{"compound": "(201̄)-oriented BeSiAsP surface", "space_group": "Cc, #9", "method": "r²SCAN", "surface energy per unit area [J m-2]": 1.1}
{"compound": "ScPd₇", "space_group": "Fm3̄m, #225", "method": "r²SCAN", "volume per atom [Å³ per atom]": 15}
{"compound": "half-Heusler LiMgSb", "space_group": "F4̄3m, #216", "method": "the RPA on a reaction (on r2SCAN's orbitals)", "energy change on decomposition with release of solid antimony (RPA) [eV per Sb atom]": 1.76}
{"compound": "RbKS", "space_group": "Pnma, #62", "method": "r²SCAN", "modulus of rigidity [GPa]": 10, "tensile modulus [GPa]": 26}
{"compound": "Mg₆Se₅S", "space_group": "C2/m, #12", "method": "derived from diffusion Monte Carlo on cohesion (with LDA's fixed nodes) and from the RPA on formation and cohesion (on r2SCAN's orbitals)", "cohesive-energy deficit in the random-phase approximation (RPA) [eV atom⁻¹]": 0.15}
{"compound": "Cs3Li2Cl5", "space_group": "Imm2", "method": "r2SCAN+rVV10", "ρ_calc [g/cm^3]": 3.44, "signed distance to the hull of all other phases (positive above) [meV/atom]": -2, "atomization energy per atom [eV atom⁻¹]": 3.47}
{"compound": "MnOs", "space_group": "Pm3̄m, #221", "method": "r²SCAN", "E_f [eV atom⁻¹]": -0.1}
{"compound": "(100)-oriented Fe₅Ga₂Si surface", "space_group": "I4/mmm, #139", "method": "r²SCAN", "surface energy per unit area [J m-2]": 1.7}
{"compound": "Sr₂FeAlO₆", "space_group": "P4/mmm, #123", "method": "r2SCAN+U", "computed band gap [eV]": 0.0}
{"compound": "Na₂ZnGeO₄", "space_group": "Pc, #7", "method": "r²SCAN", "modulus of rigidity [GPa]": 30, "tensile modulus [GPa]": 79}
{"compound": "Ti₆Ga₂N", "space_group": "P4/mmm, #123", "method": "r²SCAN", "E_f [eV atom⁻¹]": -0.8}
{"compound": "Fe₃Al₃Ge₂", "space_group": "P1̄, #2", "method": "PBEsol+DMFT at 600 K with a fixed double counting", "share of the density of states projected onto magnetic ions at the poorer gap edge in dynamical mean-field theory (0 if there is no gap or a wide band sets it) [%]": 0.00, "mean long-time local moment on iron in dynamical mean-field theory [Bohr magnetons]": 0.50}
{"compound": "Tl₂ZrSe₃", "space_group": "P2₁/m, #11", "method": "r²SCAN", "ρ_calc [g/cm^3]": 7.07, "signed distance to the hull of all other phases (positive above) [meV/atom]": -16, "atomization energy per atom [eV atom⁻¹]": 3.97}
{"compound": "Sr4H7", "space_group": "P-43m", "method": "r²SCAN", "remark": "the magnetic order is undecided", "net magnetic moment μ [Bohr magnetons per atom]": 0.1}
{"compound": "V4O7", "space_group": "P-1", "method": "r2SCAN+U+rVV10", "ρ_calc [g/cm^3]": 4.73, "signed distance to the hull of all other phases (positive above) [meV/atom]": -1}
{"compound": "K₂PdAs₂", "space_group": "Cmcm, #63", "method": "r²SCAN", "net magnetic moment μ [Bohr magnetons per atom]": 0.0}
{"compound": "K₂HgGeSe₄", "space_group": "I4̄2m, #121", "method": "r²SCAN", "E_f [eV atom⁻¹]": -0.8}
{"compound": "(101̄2)-oriented Ho₃CuGeS₇ surface", "space_group": "P6₃, #173", "method": "r²SCAN", "surface energy per unit area [J m-2]": 0.8}
{"compound": "K₃Mg₂H₇", "space_group": "I4/mmm, #139", "method": "r²SCAN", "decomposition energy per H₂ released [eV per molecule]": 1.14, "first-step weight loss due to H₂ release [%]": 0.58}
{"compound": "PtIn2", "space_group": "Fm-3m", "system": "(110) surface", "method": "r²SCAN", "surface energy per unit area [J m-2]": 1.0}
{"compound": "orthorhombic yttrium manganite", "space_group": "Pnma, #62", "method": "r²SCAN", "volume per atom [Å³ per atom]": 11, "experiment": "YMnO3 (P63cm): volume 12.49 Å³/atom (diffraction)"}
{"compound": "GaHf₆N₃", "space_group": "P2₁/m, #11", "method": "r²SCAN", "ρ_calc [g/cm^3]": 12.85, "signed distance to the hull of all other phases (positive above) [meV/atom]": 104, "atomization energy per atom [eV atom⁻¹]": 6.80, "Fermi-level density of states [per eV per atom]": 0.44}
{"compound": "GaAl₄Sb₅", "space_group": "Imm2, #44", "method": "r²SCAN", "reaction energy for Sb(s) loss [eV per Sb atom]": 0.45}
{"compound": "Ti₂PdCu₂", "space_group": "Immm, #71", "method": "r²SCAN", "modulus of rigidity [GPa]": 52, "tensile modulus [GPa]": 139}